Experimentally, unstrained GaN (P63mc) has a highest zone-centre phonon of 692 cm⁻¹ (300 K, inelastic x-ray scattering). wurtzite GaN [P63mc] (under biaxial strain of +2% in the (0001) plane, other dimensions fixed) was studied in PBE (remark: without LO-TO splitting), where its highest optical phonon frequency at Γ equals 632 cm⁻¹.
Within PBEsol, HfCuAl [F-43m] (remark: without LO-TO splitting) is found to have a highest optical phonon frequency at Γ of 297 cm⁻¹.
When LiZnP (F-43m) is measured, the highest zone-centre phonon is 363 cm⁻¹ (Raman scattering). Within PBEsol+D3, LiZnP [F-43m] (remark: without LO-TO splitting) is found to have a highest optical phonon frequency at Γ of 392 cm⁻¹.
Within PBEsol, LuO6ScY2 [P-6m2] (remark: without LO-TO splitting) is found to have a highest optical phonon frequency at Γ of 648 cm⁻¹.
BaO6SrZr2 [I-42m] was studied in MACE-MPA-0 (machine-learned potential) (remark: without LO-TO splitting), where its highest optical phonon frequency at Γ equals 745 cm⁻¹.
GaAlBi2 [P3m1] was studied in PBEsol (remark: without LO-TO splitting), where its highest optical phonon frequency at Γ equals 283 cm⁻¹.
Experiment gives Ge (P63/mmc) a highest zone-centre phonon of 299 cm⁻¹ (4-layer polytype, powder, Raman). Within rev-vdW-DF2, hexagonal-diamond Ge (remark: without LO-TO splitting) is found to have a highest optical phonon frequency at Γ of 277 cm⁻¹.
Experiment gives Sb2Se3 (orthorhombic Pbnm, Pnma) a highest zone-centre phonon of 213.3 cm⁻¹ (single crystal, Raman spectroscopy). Within SevenNet-0+D3(BJ) (machine-learned potential), rhombohedral Sb2Se3 [R-3m] (remark: without LO-TO splitting) is found to have a highest optical phonon frequency at Γ of 188 cm⁻¹.